Simulation summary

[GGA-PBEsol] hexagonal Zr6IrSe2 (space group P-62m) (remark: doubtful: the k-mesh, or the interpolation on it, may be too coarse): mean density of states in a window of roughly ±0.2 eV centred on E_F = 0.571 states/eV per atom
[HSE06] trigonal SiSn (space group P-3m1) (remark: doubtful): calculated direct band gap = 0.895 eV
[HSE06+D3] Sb2Ga2SSe5 (space group Cm), -1.5% uniaxial strain along [001]: maximum distance from Ga to its first-shell neighbors = 2.645 Å, mean transverse normal strain = 0.299 %
[r²SCAN] chalcostibite CuSbS2 (space group Pnma), -3.6% uniaxial strain along [010]: E_strain = 7.598 meV/atom, σ (uniaxial, tension positive) = -3.220 GPa
[GGA-PBEsol] Au8Ag (space group I4/mmm), -0.5% uniaxial strain along [110]: mean density of states in a window of roughly ±0.2 eV centred on E_F = 0.255 states/eV per atom
[PBEsol+SOC] trigonal W2TiS2Se2Te2 (space group P3m1): mean density of states in a window of roughly ±0.2 eV centred on E_F = 0.481 states/eV per atom, max. atomic spin moment m_s = 0.127 μB, maximum absolute local orbital moment = 0.060 μB
[GGA-PBEsol] tetragonal TiFeBC (space group P4/nmm) (remark: not the ground state): mean density of states in a window of roughly ±0.2 eV centred on E_F = 0.372 states/eV per atom, spin polarization around the Fermi energy = -14.17 %, max. atomic spin moment m_s = 1.430 μB, magnetocrystalline anisotropy energy (MAE, easy axis positive) = 0.047 meV/atom, magnetocrystalline anisotropy constant K (K > 0 for an easy axis) = 0.785 MJ/m³, orbital magnetic moment μ_L of the most magnetic species = 0.040 μB
[GFN1-xTB (tight binding)] Si9C7 (space group P3m1), at 8 GPa: mean density of states in a window of roughly ±0.4 eV centred on E_F = 0.190 states/eV per atom
[MACE-MPA-0 (machine-learned potential)] orthorhombic LiZn2ScO4 (space group Aem2): polycrystalline shear wave velocity = 3.120 km s⁻¹, θ_D^el = 449.1 K
[HSE06] orthorhombic ZrSiGe2 (space group Pmm2): lowest zone-centre optic mode frequency (negative when imaginary) = -94.18 cm⁻¹
[r²SCAN] tetragonal Hf3SnO8 (space group P-4m2): D_calc = 9.756 g/cc, mean nearest-neighbor separation = 2.040 Å, cell parameter a = 3.561 Å, c = 10.50 Å, mean bond length between the Sn site and its 4 nearest neighbours = 2.046 Å
[r²SCAN] In5AlSb6 (space group P3m1): D_calc = 5.387 g/cc, mean nearest-neighbor separation = 2.793 Å, cell parameter a = 4.591 Å, c = 22.48 Å, mean bond length between the Sb site and its 4 nearest neighbours = 2.812 Å
[GGA-PBEsol] trigonal InYAl2N4 (space group P3m1), +1.5% biaxial strain in the (0001) plane: lowest zone-centre optic mode frequency (negative when imaginary) = 59.12 cm⁻¹, one-third of the trace of the high-frequency dielectric tensor = 6.400, static refractive index n(0) averaged over directions = 2.530
[r2SCAN+D3(BJ)] orthorhombic CTe2 (space group Pbcn), -1.2% biaxial strain in the (001) plane: cell volume per atom = 34.4 A^3/atom
[r²SCAN] Ga2B3As3Sb2 (space group Imm2): cell volume per atom = 19.0 A^3/atom
[GGA-PBEsol] tetragonal V2MnRu3 (space group P4/mmm) (remark: not the ground state): total magnetic moment per atom = 0.70 μB per atom
[r²SCAN] tetragonal Ag12CuIn3 (space group P4/mmm), -2.4% uniaxial strain along [110]: cell volume per atom = 17.6 A^3/atom
[r2SCAN+D3(BJ)] monoclinic Ti4SeS3Te4 (space group Cm): mean bond length between the Ti site and its 6 nearest neighbours = 2.609 Å
[HSE06] rhombohedral MgCdZn2S4 (space group R3m), -0.75% biaxial strain in the (0001) plane: calculated band-gap energy = 2.79 eV
[r²SCAN] tetragonal AgRbLi2Te2 (space group P4mm): calculated band-gap energy = 0.28 eV
[WC] MgCd3S3Se (space group Fmmm) (remark: doubtful: it includes the strain energy of another functional's geometry): ΔE relative to the Pmmm configuration = -3.215 meV/atom
[vdW-DF] trigonal Hg2ZnSeTe2 (space group P3m1): second-order elastic constant C44 = 10.08 GPa, Poisson's ratio (Voigt–Reuss–Hill average) = 0.367, longitudinal wave speed c_L in a polycrystal = 2.838 km s⁻¹, polycrystalline shear wave velocity = 1.300 km s⁻¹, θ_D^el = 134.1 K
[HSE06] orthorhombic KCO2H (space group Cmcm), +2% biaxial strain in the (100) plane: cell volume per atom = 14.7 A^3/atom
[HSE06] orthorhombic TiCuAl (space group Imma): calculated band-gap energy = 0.00 eV
[PBEsol+DMFT] trigonal CrTe3Se8 (space group P-3m1): calculated band-gap energy = 0.00 eV
[HSE06] triclinic Mg4SeSTe2 (space group P1): D_calc = 3.354 g/cc, mean nearest-neighbor separation = 2.570 Å, cell parameter a = 7.464 Å, lattice parameter b = 7.484 Å, c = 8.690 Å
[r2SCAN+rVV10] monoclinic VSn2S3Te2Se (space group Cm) (remark: doubtful: it includes the strain energy of another functional's geometry): formation enthalpy = -0.47 eV per atom
[GGA-PBEsol] α-Sr2VO4 (space group I4/mmm), -0.5% biaxial strain in the (100) plane: mean density of states in a window of roughly ±0.2 eV centred on E_F = 0.330 states/eV per atom, spin polarization around the Fermi energy = 82.99 %, max. atomic spin moment m_s = 0.747 μB, E_strain = 0.719 meV/atom, direction-averaged in-plane stress σ_ip (positive for tension) = -1.470 GPa
[GGA-PBEsol] orthorhombic SmAgGe (space group Cmc2_1): total magnetic moment per atom = 0.00 μB per atom
[GGA-PBEsol] fergusonite LaNbO4 (space group C2/c): cell volume per atom = 13.6 A^3/atom [expt.: volume = 13.95 Å³/atom (diffraction)]
[HSE06] monoclinic Ti2Si2O7 (space group C2/m), +0.75% uniaxial strain along [010] (remark: doubtful: the run may have ended in a false, metastable or unconverged electronic or spin state): max. atomic spin moment m_s = 0.873 μB
[r2SCAN+rVV10] rhombohedral Ge2S3 (space group R-3): cell volume per atom = 21.1 A^3/atom